Simulation summary

ScNb6Sn6 (space group P6/mmm, No. 191) was studied in r²SCAN, where its average QTAIM charge of Sc equals 1.50 e, its average QTAIM charge of Nb equals 0.51 e and its average QTAIM charge of Sn equals -0.76 e.
Within r²SCAN, CsRbMoO4 (space group P21/m) is found to have an effective mass of electrons of 6.50 m_0.
V2MoO8 (space group Cm) was studied in HSE, where its calculated E_g equals 2.29 eV.
Within r2SCAN+rVV10, C4H12N2O10Se2V2 (space group P2_1/c, No. 14) is found to have a hole effective mass along [010] of 1.7 m_0 and a hole effective mass along the c axis of 4.5 m_0.
Tl2CrCl6 (space group Fm-3m, No. 225) was studied in HSE, where its maximum absolute site-projected moment within Cr spheres equals 2.59 μB and its maximum absolute site-projected moment within Tl spheres equals 0.14 μB.
C8H5BF3IO4 (space group P-1, No. 2) was studied in r2SCAN+rVV10 shifted to the HSE06 gap, where its threshold energy for direct absorption of 1 per micrometer equals 4.90 eV, its calculated blueshift of the absorption onset from the bandgap equals 0.56 eV, its threshold energy for direct absorption of 10 per micrometer equals 5.12 eV, its linear absorption coefficient (direct transitions, 589 nm) equals 0.00 per μm and its ideal solar cell efficiency η (thickness L = 0.5 μm, direct absorption) equals 0.0 %.
AgSn5As4 (space group I4/mmm, No. 139) was studied in r²SCAN, where its CIE L* equals 89, its a* (CIELAB colour) equals -1, its CIE 1976 b* coordinate equals -2 and its CIELAB chroma C* equals 2.
Within r²SCAN, CsK2AsF6 (space group P2_1/c, No. 14) is found to have an electron mass 3° off the a-axis of 1.4 m_0, an effective mass of electrons along the crystallographic b axis of 2.0 m_0 and an electron effective mass m_e* at 3° from the (001) normal of 6.2 m_0.
Mg5Ag4Ga (space group P4/mmm) was studied in r²SCAN, where its average QTAIM charge of Mg equals 1.55 e, its average QTAIM charge of Ag equals -1.56 e and its average QTAIM charge of Ga equals -1.52 e.
Within r2SCAN+rVV10, Sc2Te3 (space group P-31c, No. 163) is found to have an E_hull of 0.0 meV atom⁻¹, a cohesive energy (E_coh) of 4.63 eV/atom, a volumetric mass density of 5.24 g/cm³ and a ΔH_f (incl. SOC) of -1.433 eV/atom. Experimentally, Sc2Te3 (phase not stated) has a cohesive energy of 4.38 eV per atom (heats of formation) and a density of 5.29 g/cm³.
Ge2AsTe3 (space group Immm, No. 71) was studied in r2SCAN+rVV10, where its zz component of the Ge electric-field-gradient tensor in its principal axis system equals 1.85 ×10²¹ V/m², its asymmetry parameter of the electric field gradient at Ge equals 0.02, its magnitude of the Ge quadrupole coupling constant equals 8.76 MHz, its position of the highest-frequency peak in the germanium NQR spectrum equals 1.46 MHz, its zz component of the As electric-field-gradient tensor in its principal axis system equals -5.53 ×10²¹ V/m² and its asymmetry parameter of the electric field gradient at As equals 0.06.
Within r²SCAN, AlBC (space group P-6m2, No. 187) is found to have an ε″ (interband, 0.5 eV) of 0.78, an ε″ (interband, 0.75 eV) of 3.0, an ε″ (interband, 1 eV) of 5.2, an ε″ (interband, 1.25 eV) of 8.2, an ε″ (interband, 1.5 eV) of 20 and an ε″ (interband, 2 eV) of 22.
Sc6Ag5Zn (space group Cmmm) was studied in r²SCAN, where its CIE L* equals 67, its a* (CIELAB colour) equals 8, its CIE 1976 b* coordinate equals -3 and its CIELAB chroma C* equals 8.
Within r²SCAN, hilgardite-type Eu2B5O9Br is found to have a mean atomic volume of 12.5 Å^3/atom. Measurements on Eu2B5O9Br (Pnn2) find a volume of 12.48 Å³/atom (diffraction).
CsTlNbBr6 (space group C2/c) was studied in r2SCAN+rVV10, where its mean Bader basin volume V_Bader of Cs equals 40.6 Å3, its mean Bader basin volume V_Bader of Tl equals 34.4 Å3, its mean Bader basin volume V_Bader of Nb equals 13.4 Å3 and its mean Bader basin volume V_Bader of Br equals 38.7 Å3.
Within HSE, C8H10CuN6S2 (space group P-1) is found to have a maximum absolute site-projected moment within Cu spheres of 0.73 μB.